Simulation summary

Compound, Space group, System, observed, Method, Remark, Result
InCdSbSe, -, "(11-20)-oriented film, ~9 Å thick, indexed on the ordered crystal's axes, outermost Sb replaced by P", -, HSE, -, ionization potential (IP) 5.7 eV
NiZnYGe2(100) surface, I-4m2, film 6.0 angstroms in thickness, -, r²SCAN, -, γ_surf 1.4 J/m²
Mg4SiGe, P4/mmm, -, -, PET-OMat-S (machine-learned potential), -, arithmetic mean of the Voigt and Reuss shear moduli 43.02 GPa; Hill Young's modulus EH 104.2 GPa; formation energy referenced to the Fm-3m phases of Mg2Ge and Mg2Si -0.693 meV per atom; isotropic Poisson ratio (VRH) 0.211; polycrystalline longitudinal elastic wave velocity vl 6.818 km/s; transverse elastic wave velocity in the polycrystal 4.128 km/s
MgCd3S3Te, Cm, "As substituting for Te (next to 3 Cd and 1 Mg), 1 in 4", -, HSE, doubtful: it includes the strain energy of another functional's geometry, substitution energy E_sub 1.7 eV
SnZrHf2Se8, P2/m, "neutral point defect Li_i, 24-atom supercell", -, HSE06+D3(BJ), -, "near-Fermi-level density of states (DOS, window half-width ≈ 0.4 eV) 0.142 states/eV per atom"
BPSe4, I-4, "neutral point defect P_i, 30-atom supercell", -, r²SCAN, "doubtful: the run may have ended in a false, metastable or unconverged electronic or spin state", net spin magnetisation per cell 0.334 Bohr magnetons; maximum atom-resolved spin moment 0.059 Bohr magnetons
Mg2InCr3S8, R-3m, "Cl substituting for S (next to 3 Cr and 1 Mg), 1 in 16", -, GGA-PBEsol, "not the ground state; doubtful: the moment doesn't fit the electron count, so bands are partly filled on this k-mesh", net spin magnetisation per cell 18.53 Bohr magnetons; maximum atom-resolved spin moment 2.909 Bohr magnetons
ZnIrMg4, I4/m, "point defect Au_Ir, 1 in every 10 substituted", -, rev-vdW-DF2, doubtful: it includes the strain energy of another functional's geometry, substitution energy E_sub -0.1 eV
ZnRh2Sr(11-20) surface, R-3m, film 10.9 angstroms in thickness, -, GGA-PBEsol, -, work function 3.9 eV
Ti3Zr5N8, P2/m, "neutral point defect H_i, relative to the pure elements, supercell of 32 atoms", -, HSE, doubtful: it includes the strain energy of another functional's geometry, E_form 1.6 eV
TbB2, P6/mmm, -, "ordered moment = 8.3 μB (for Tb, 5 K, neutron powder diffraction)", HSE, -, "near-Fermi-level density of states (DOS, window half-width ≈ 0.2 eV) 0.276 states/eV per atom; spin polarization ratio near the Fermi energy -25.53 %; maximum atom-resolved spin moment 6.157 Bohr magnetons"
AlGaCo2Ir2Ti2, P-4m2, "point defect Nb_Ti (site 1 of 2), 1 in every 8 substituted", -, SevenNet-l3i5 (machine-learned potential), -, substitution energy E_sub 1.1 eV
AlLuY2O6, R-3, -, -, LDA, -, computed largest eigenvalue gap in the neighborhood of the Fermi level 3.976 eV; computed E_LUMO − E_HOMO 3.976 eV
Cu3Ni3Ti2(10-10) surface, R32, film 7.8 angstroms in thickness, -, HSE, -, "near-Fermi-level density of states (DOS, window half-width ≈ 0.2 eV) 0.413 states/eV per atom"
Pd9FeTi2, P4/mmm, "point defect Hf_Ti, 1 in every 8 substituted", -, GGA-PBEsol, -, "near-Fermi-level density of states (DOS, window half-width ≈ 0.4 eV) 0.611 states/eV per atom; spin polarization ratio near the Fermi energy -26.03 %; net spin magnetisation per cell 17.85 Bohr magnetons; maximum atom-resolved spin moment 3.432 Bohr magnetons"
Sr2SeBr2, R-3m, "freestanding sheet, layer number N = 1", -, PBEsol+D3(BJ)+SOC, -, ionization potential (IP) 6.6 eV